Calculated properties

monoclinic Li<sub>3</sub>Mg<sub>8</sub>Ag [No. 12] | DFT (r2SCAN) | ρ(300 K) for 8 nm × 8 nm wire (r2SCAN, SOC-corrected where applicable): 19.3 μΩ-cm | Drude momentum relaxation time of electrons at room temperature in r2SCAN, with any spin-orbit coupling correction included: 20.9 fs | r2SCAN Ziman electron-phonon resistivity at 77 K, SOC-corrected where applicable: 0.72 μΩ-cm | plasma frequency ω<sub>p</sub> (r²SCAN, with any spin-orbit correction): 6.44 eV | (1/ρ)(dρ/dT) of the phonon-limited resistivity at room temperature in r2SCAN with any SOC correction: 0.383 % per K | ρ<sub>max</sub>/ρ<sub>min</sub> over crystal directions: 1.12
tetragonal CaCu<sub>4</sub>Al<sub>8</sub> [No. 139] | DFT (r2SCAN) | crystal density: 4.32 g/cc | energy relative to the most stable decomposition products: -2 meV per atom | cohesive energy per atom: 3.86 eV atom⁻¹ | electronic density of states at the Fermi level N(E<sub>F</sub>): 0.20 per eV per atom
Ba2CuTeO6 [C2/m, monoclinic] | r²SCAN+U | computed VBM–CBM gap: 1.9 eV
CuPt-ordered GaAlAs<sub>2</sub> [No. 160], gap: HSE06, wavelength: 193, thickness: 500 | r²SCAN with independent particles and HSE06's gap, where absorption reaches 1 per μm | absorption onset (α = 1 μm⁻¹): 1.78 eV
rhombohedral Rh<sub>3</sub>Zn<sub>4</sub> [No. 148] | DFT (r2SCAN) | crystal density: 10.12 g/cc | energy relative to the most stable decomposition products: -14 meV per atom | cohesive energy per atom: 3.60 eV atom⁻¹ | electronic density of states at the Fermi level N(E<sub>F</sub>): 0.37 per eV per atom
tetragonal MgCdZn<sub>2</sub>Te<sub>4</sub> [No. 82], temperature: 900, bands: hse06, carriers: electrons, doping: 19 | phonons at Γ and the response to a field (r²SCAN+rVV10) | static relative permittivity supplied to AMSET: 9.5 | effective polar-mode energy E<sub>po</sub>: 25 meV
orthorhombic BaCd<sub>2</sub>O<sub>3</sub> [No. 71] | DFT (r2SCAN) | ΔH<sub>f</sub>: -1.8 eV atom⁻¹
L12 PdCu<sub>3</sub> [No. 221], (2 2 1) face | DFT (r2SCAN) | surface energy γ: 1.7 J/m^2
rhombohedral Al<sub>6</sub>C<sub>3</sub>N<sub>2</sub> [No. 166] | r²SCAN+rVV10 | modulus of rigidity: 119 GPa | elastic modulus: 293 GPa
orthorhombic LaOSe [No. 64] | DD-r²SCANH with spin-orbit coupling | computed VBM–CBM gap: 1.7 eV
monoclinic ZrSe<sub>3</sub> (zirconium triselenide) [No. 11] | AMSET (on HSE06's bands) | photodiode electron mobility μ<sub>n</sub>: 118.5 cm²/Vs | μ<sub>p</sub> in the photodiode: 80.8 cm²/Vs
SrNb2O6 [Pnma] | r²SCANh, of the electrons alone, at long wavelengths | birefringence δ: 0.263 | optical index n: 2.147
Li2Zn3F8 [P4332] | DFT (r2SCAN) | modulus of rigidity: 22 GPa | elastic modulus: 57 GPa
tetragonal LiGdCl<sub>4</sub> [No. 88], temperature: 300 | hybrid DFT (HSE06) | relative weight of the four-phonon channel in the scattering of phonons that carry heat, from HSE06-based Boltzmann transport at room temperature: 9.4 % | mean free path above which phonons carry half of the heat at room temperature (Boltzmann transport, HSE06): 21.5 nm
hexagonal Sc<sub>4</sub>TaN<sub>5</sub> [No. 194] | DFT (r2SCAN) | computed VBM–CBM gap: 0.0 eV
hexagonal Sr<sub>3</sub>Pd<sub>2</sub>P<sub>3</sub> [No. 189], (0001) face | DFT (r2SCAN) | electron work function: 1.8 eV
orthorhombic SmSnBi [No. 63] | r²SCAN+rVV10 | ω<sub>p</sub>,mid/ω<sub>p</sub>,max (principal values): 0.95 | solar absorptivity of a planar surface: 38 % | visible light transmission (VLT) at 200 nm film thickness: 0.00 % | quasi-static Q<sub>LSPR</sub> (−ε<sub>1</sub>/ε<sub>2</sub>) at 555 nm: 0.01 | reflectance at 555 nm: 51 % | 555 nm reflectivity contrast between light polarizations: 2 points
tetragonal SrTiN<sub>2</sub> [No. 129] | the Bethe-Salpeter equation for an X-ray absorption spectrum (on r²SCAN's bands) (remark: at one of N's 2 sites) | BSE absorption cross-section at the first N K-edge peak: 2.15 Mb
tetragonal Y<sub>5</sub>BeS<sub>4</sub> [No. 87], (1 0 0) face | DFT (r2SCAN) | surface energy γ: 1.0 J/m^2
beta-tellurium trioxide | hybrid DFT (HSE06) | computed minimum direct band gap: 2.66 eV | computed fundamental gap including spin–orbit effects: 2.63 eV; vs measured: band gap = 3.25 eV (VF3-type rhombohedral (phase I, beta-TeO3), powder)
orthorhombic CaTiO3 [Pnma], gap: HSE06, wavelength: 589, thickness: 500 | r²SCAN with independent particles and HSE06's gap, at 589 nm | refractive index at 589 nm (for photon energies below the direct gap): 2.314 | optical birefringence at λ = 589 nm (provided ħω is below the direct bandgap): 0.006
chalcopyrite LiInTe2 [I-42d] | strained cells' levels (r²SCAN, without spin-orbit coupling) | CBM deformation potential E<sub>def</sub>: 2.7 eV
MgBeGe2P4 [I-4] | B3LYP (remark: without LO-TO splitting) | highest Γ-point phonon frequency: 507 cm^-1
cubic Sc<sub>2</sub>OsZn [No. 225] | DFT (r2SCAN) | ΔH<sub>f</sub>: -0.5 eV atom⁻¹
triclinic Cu<sub>2</sub>Zn<sub>3</sub>(PO<sub>4</sub>)<sub>4</sub> [No. 1], NM calculation | r²SCAN+U | V/N: 11 Å3/atom
monoclinic NaAgGa<sub>2</sub>O<sub>4</sub> [No. 4], (1 0 -1) face | DFT (r2SCAN) | surface energy γ: 0.9 J/m^2
orthorhombic YSc<sub>2</sub>N<sub>3</sub> [No. 71] | DFT (r2SCAN) | ΔH<sub>f</sub>: -2.0 eV atom⁻¹
K2Pd2Sn [Immm], spin-orbit: if heavy | the bands' velocities (r²SCAN, with PBEsol's spin-orbit correction) | plasma energy ħω_p (r2SCAN): 4.27 eV
rhombohedral As<sub>10</sub>Se<sub>3</sub> [No. 166], (0001) face | r²SCAN+D4 | surface energy γ: 0.2 J/m^2
cubic ZrOSe [No. 198], (1 1 1) face | DFT (r2SCAN) | surface energy γ: 0.7 J/m^2
triclinic MgCd<sub>2</sub>(PO<sub>4</sub>)<sub>2</sub> [No. 2] | hybrid DFT (HSE06) | BTE-calculated a-axis lattice thermal conductivity κ<sub>L</sub> at room temperature at the HSE06 level: 2.95 W/(m K) | phononic thermal conductivity κ<sub>ph</sub> parallel to the crystallographic b axis at room temperature from the BTE at the HSE06 level: 3.06 W/(m K) | BTE-predicted c-direction phonon thermal conductivity κ<sub>ph</sub> at room temperature in HSE06: 2.52 W/(m K) | mean free path above which phonons carry half of the heat at room temperature (Boltzmann transport, HSE06): 23.5 nm | orientation-averaged phonon thermal conductivity at room temperature excluding phonon-isotope scattering (BTE with the HSE06 hybrid functional): 2.94 W/(m K) | relative weight of the four-phonon channel in the scattering of phonons that carry heat, from HSE06-based Boltzmann transport at room temperature: 8.9 %
monoclinic Ti<sub>2</sub>Ta<sub>2</sub>C<sub>3</sub> [No. 12], spin-orbit: if heavy | Eliashberg theory (on r²SCAN's linear response, with PBEsol's spin-orbit correction) | superconducting T<sub>c</sub> within the isotropic approximation to Eliashberg theory: 0.0 K | anisotropic Eliashberg Tc with the r2SCAN functional (incl. SOC correction, if any): 0.0 K | λ: 0.22 | α²F-weighted log-average phonon energy from r2SCAN, including any correction for SOC: 28.9 meV | Sommerfeld coefficient γ (r2SCAN, SOC-corrected where applicable): 4.40 mJ/(mol K²) | λ<sub>ep</sub>⟨(ħω)²⟩ in r²SCAN, including any correction for spin–orbit coupling: 458 meV²